{"formula": "Cs₂FeO₄", "sg": "C2/m, #12", "xc": "r2SCAN+U", "magnetic moment per atom [μB/atom]": 0.0}
{"formula": "LiCuO2", "sg": "R-3m", "xc": "r2SCAN+rVV10", "mean atomic volume [Å³ per atom]": 8}
{"formula": "ε-ZrH₂", "xc": "GGA-PBE", "modulus of rigidity [GPa]": 30, "Young's modulus [GPa]": 84}
{"formula": "CrRh₂Te₄", "sg": "C2/m, #12", "xc": "r²SCAN", "ΔEf [eV/atom]": -0.4}
{"formula": "KCu₃Te₂", "sg": "C2/m, #12", "xc": "r²SCAN", "magnetic moment per atom [μB/atom]": 0.0}
{"formula": "TbMnWO₆", "sg": "P1, #1", "xc": "r2SCAN+U", "remark": "4f moments left out", "maximum local magnetic moment [Bohr magnetons]": 3.31, "magnetization [T]": 0.00, "ferromagnetic stabilization energy relative to the lowest competing magnetic order [meV per magnetic atom]": -3}
{"formula": "Ba₂PbSnO₆", "sg": "Fm3̄m, #225", "xc": "GGA-PBEsol", "mean atomic volume [Å³ per atom]": 15}
{"formula": "K2TlBrF4", "sg": "P4/mmm", "xc": "HSE", "theoretical direct band gap [eV]": 1.26}
{"formula": "Rb₂HgSn", "sg": "Cmcm, #63", "xc": "HSE", "theoretical direct band gap [eV]": 0.64}
{"formula": "NbCI", "sg": "Pmmn", "xc": "r2SCAN+D3", "ΔEf [eV/atom]": -0.3}
{"formula": "L10 PdHg", "xc": "r²SCAN", "K0 [GPa]": 130}
{"formula": "ScHS", "sg": "P6̄m2, #187", "xc": "r2SCAN+rVV10", "magnetic moment per atom [μB/atom]": 0.0}
{"formula": "Rb₂SeF₆", "sg": "Fm3̄m, #225", "xc": "r²SCAN", "ρ_calc [g/cm^3]": 3.75}
{"formula": "Rb₂Mn₃S₄", "sg": "Ibam, #72", "xc": "r²SCAN", "maximum local magnetic moment [Bohr magnetons]": 4.10, "magnetization [T]": 0.00, "ferromagnetic stabilization energy relative to the lowest competing magnetic order [meV per magnetic atom]": -298}
{"formula": "GdSc₂UO₆", "sg": "Pmc2₁, #26", "xc": "r2SCAN+U", "mean atomic volume [Å³ per atom]": 13}
{"formula": "Co₂HfIn", "sg": "Fm3̄m, #225", "xc": "r²SCAN", "mean atomic volume [Å³ per atom]": 15}
{"formula": "MoCl₃", "sg": "R3̄c, #167", "xc": "r2SCAN+U+rVV10", "remark": "the magnetic order is undecided", "maximum local magnetic moment [Bohr magnetons]": 2.19, "magnetization [T]": 0.39, "ferromagnetic stabilization energy relative to the lowest competing magnetic order [meV per magnetic atom]": 0.0}
{"formula": "famatinite-type Cu₃AsSe₄", "experimental value": "formation enthalpy = -150 kJ/mol (at 298 K, by electromotive force measurements)", "xc": "HSE", "ΔEf [eV/atom]": -0.2}
{"formula": "ScTh₂PS₄", "sg": "Pbam, #55", "xc": "r²SCAN", "ΔEf [eV/atom]": -2.0}
{"formula": "BiCdO2Cl", "sg": "P21/m", "xc": "G₀W₀@r2SCAN (with r2SCAN's spin-orbit coupling added)", "theoretical lowest direct energy gap at the G0W0 level including spin–orbit interaction [eV]": 4.63, "theoretical G0W0+SOC direct–fundamental gap difference [eV]": 0.08}
{"formula": "Cs₂EuAlO₄", "sg": "I4̄, #82", "xc": "r²SCAN", "ΔEf [eV/atom]": -2.5}
{"formula": "CuSO₄", "sg": "C2/c, #15", "experimental value": "CuSO4 (Pnma): volume = 11.30 Å³/atom (diffraction)", "xc": "r2SCANh", "mean atomic volume [Å³ per atom]": 13}
{"formula": "NaHg", "sg": "Cmcm", "xc": "GGA-PBE", "theoretical electronic band gap [eV]": 0.0}
{"formula": "ordered Mg₀.₂₅Cd₀.₇₅S", "sg": "Pmn2₁, #31", "xc": "HSE", "theoretical electronic band gap [eV]": 2.7}